zirconium titanium oxide (ZrTi₃O₈) in Pm was studied in GGA-PBEsol, where its theoretical band gap equals 2.92 eV.
Experimentally, GaN (P63mc) has a band gap of 3.4 eV (2H). Within HSE, wurtzite GaN in P63mc is found to have a theoretical band gap of 2.97 eV.
As measured, Rb2SnCl6 (Fm-3m) at ambient pressure has an optical gap of 4.42 eV (powder, diffuse reflectance). rubidium hexachlorostannate in Fm-3m (at 1 gigapascals) was studied in HSE, where its theoretical band gap equals 3.73 eV.
Measurements on BN (P63/mmc) find a band gap of 6.08 eV (hexagonal layered, two-photon excitation spectroscopy). Within LDA (VWN), hexagonal boron nitride is found to have a theoretical band gap of 3.37 eV.